intermetallic AuAg$_{2}$In$_{2}$ (space group I4mm) | LDA (remark: doubtful: the k-mesh, or the interpolation on it, may be too coarse) | density of states within about 0.2 eV of the Fermi energy: 0.267 states/eV per atom
BaAu3Ni2 (space group P6/mmm) | SG4 | V/N: 18.5 Å3/atom
intermetallic Fe$_{2}$Pt$_{2}$PdNi$_{2}$ (space group C2/m) | PBEsol | density of states within about 0.2 eV of the Fermi energy: 0.912 states/eV per atom | degree of spin polarisation around E$_{F}$: -49.79 % | highest spin magnetic moment among all atomic sites: 2.850 μB
Cr$_{4}$NiGaC$_{2}$ (chromium nickel gallium carbide) (space group P-6m2), -0.75% uniaxial strain along [11-20] | r2SCAN | V/N: 10.5 Å3/atom
Ni9ZnBi2 (space group P4/mmm) | PBEsol | total magnetic moment per atom: 0.04 μ_B/atom
intermetallic Co$_{4}$Ga$_{3}$Pb (space group P4/mmm) | OFR2 | density of states within about 0.2 eV of the Fermi energy: 0.528 states/eV per atom | degree of spin polarisation around E$_{F}$: -19.17 % | highest spin magnetic moment among all atomic sites: 0.719 μB
intermetallic Fe$_{2}$Ni$_{5}$Zn (space group I4/mmm) | HSE06 (remark: doubtful: it includes the strain energy of another functional's geometry) | enthalpy of formation: -0.11 eV/atom
TiN (titanium nitride) (space group P-6m2) | PBEsol | density of states within about 0.4 eV of the Fermi energy: 0.664 states/eV per atom | degree of spin polarisation around E$_{F}$: 15.53 % | highest spin magnetic moment among all atomic sites: 0.338 μB
C$_{3}$H$_{6}$N$_{8}$ (space group P-1), at 1.5 GPa | r²SCAN+D3(BJ) | distance from C to its farthest first-shell neighbor: 1.386 Å | relative volume change: -5.688 %
Zr2Si (space group P4/nmm) | r2SCAN | lattice parameter a: 3.923 Å | cell length c: 7.654 Å | density: 5.936 g/cc | avg. NN distance r$_{NN}$: 2.782 Å | closest interatomic contact involving zirconium: 2.774 Å [experiment: Zr2Si (Al2Cu type, I4/mcm): density 6.04 g/cm³]
L12 PdCu3 (space group Pm-3m) | r2SCAN | density of states within about 0.2 eV of the Fermi energy: 0.364 states/eV per atom | ⟨v$_{F}$⟩: 7.280 10⁵ m/s
intermetallic Sc$_{2}$Ti$_{2}$Ir$_{3}$ (space group R-3m) | PET-MAD-S 1.6 (machine-learned potential) | bulk modulus: 138 GPa
Al8As3Sb5 (space group R3m), R3m order with 25% unlike pairs | HSE06 | lattice parameter a: 4.233 Å | cell length c: 83.03 Å | density: 4.057 g/cc | avg. NN distance r$_{NN}$: 2.555 Å
Pt$_{4}$AgPdGe$_{2}$ (platinum silver palladium germanide) (space group Cm) | PET-OMAD-S (machine-learned potential) (remark: without LO-TO splitting) | maximum zone-center phonon frequency (no LO-TO splitting): 235 cm-1
YSb$_{2}$ (yttrium antimonide) (space group P4/nmm) | rMS-RPBEl | density of states within about 0.4 eV of the Fermi energy: 0.540 states/eV per atom
BaFeSbO6 (space group P312), spins alternating (0001) planes | PBEsol | total magnetic moment per atom: 0.00 μ_B/atom
intermetallic Fe$_{3}$Al (space group I4/mmm), -1% biaxial strain in the (001) plane | OFR2 | density of states within about 0.2 eV of the Fermi energy: 0.820 states/eV per atom | degree of spin polarisation around E$_{F}$: -55.23 % | highest spin magnetic moment among all atomic sites: 2.337 μB [experiment: unstrained Fe3Al (phase not stated): ordered moment 1.46 μB (for Fe, Fe_A site, simple-cubic sublattice, neutron diffraction)]
C$_{3}$H$_{6}$N$_{6}$O$_{5}$ (space group P2$_{1}$/c) | HSE06+D3(BJ) | calculated band gap: 3.36 eV
intermetallic Ta$_{2}$Cr$_{3}$Cu (space group R-3m) | PET-OMat-S (machine-learned potential) | bulk modulus: 215 GPa
intermetallic ZrPt$_{8}$ (space group I4/mmm) | PET-OMat-S (machine-learned potential) | V/N: 16.0 Å3/atom
intermetallic Sr$_{4}$CaZn (space group P4/mmm), -2.4% biaxial strain in the (001) plane | WC | density of states within about 0.2 eV of the Fermi energy: 1.141 states/eV per atom
Ga$_{2}$SbP (space group Pmc2$_{1}$) | GAM | G$_{Hill}$: 38.50 GPa | aggregate Young's modulus Y (VRH): 93.27 GPa | isotropic Poisson ratio (VRH): 0.211 | H$_{V}$ (empirical estimate): 5.813 GPa | longitudinal wave speed c$_{L}$ in a polycrystal: 4.724 km s⁻¹ | polycrystalline transverse sound velocity: 2.858 km s⁻¹
BaCaTi$_{2}$O$_{6}$ (barium calcium titanium oxide) (space group Pmm2), on the lattice of BaSrTi2O6 | HSE12 | calculated minimum direct energy gap: 4.468 eV
CdCu$_{2}$GeS$_{3}$Se (space group Cm) | HSE06 | V/N: 20.9 Å3/atom
HgPb$_{2}$STe$_{2}$ (space group I4/mmm) | r2SCAN | enthalpy of formation: -0.35 eV/atom
MoTi$_{3}$Si$_{4}$C$_{8}$ (space group R3m) | PET-OMat-S (machine-learned potential) | G$_{Hill}$: 73.12 GPa | aggregate Young's modulus Y (VRH): 193.2 GPa | elastic stiffness c11: 321.1 GPa | elastic stiffness c12: 111.9 GPa | elastic stiffness c13: 95.61 GPa | elastic stiffness c33: 374.0 GPa
intermetallic W$_{2}$Ta$_{3}$Ni (space group P4/mmm) | HSE06 | density of states within about 0.2 eV of the Fermi energy: 0.668 states/eV per atom | G$_{Hill}$: 87.17 GPa | aggregate Young's modulus Y (VRH): 233.5 GPa | isotropic Poisson ratio (VRH): 0.340 | longitudinal wave speed c$_{L}$ in a polycrystal: 4.622 km s⁻¹ | polycrystalline transverse sound velocity: 2.278 km s⁻¹
intermetallic Ca$_{2}$NiAu$_{3}$Ga$_{4}$ (space group P-4m2) | HSE06 | V/N: 19.6 Å3/atom
C$_{10}$H$_{10}$Br$_{2}$N$_{2}$Pd (space group C2/m) | rVV10 | V/N: 11.8 Å3/atom
VO$_{2}$ (vanadium oxide) (space group Pbcn) | LAK | total magnetic moment per atom: 0.33 μ_B/atom
W$_{3}$MoSSe$_{7}$ (space group P3m1) | r²SCAN+D3(BJ) | enthalpy of formation: -0.69 eV/atom
InBr (indium bromide) (space group Pm-3m) | GW (G₀W₀@HSE06) | calculated band gap: 2.24 eV [experiment: InBr (Cmcm): band gap 2.13 eV (an indirect exciton gap, at 2 K, by wavelength-modulated absorption, on a single crystal)]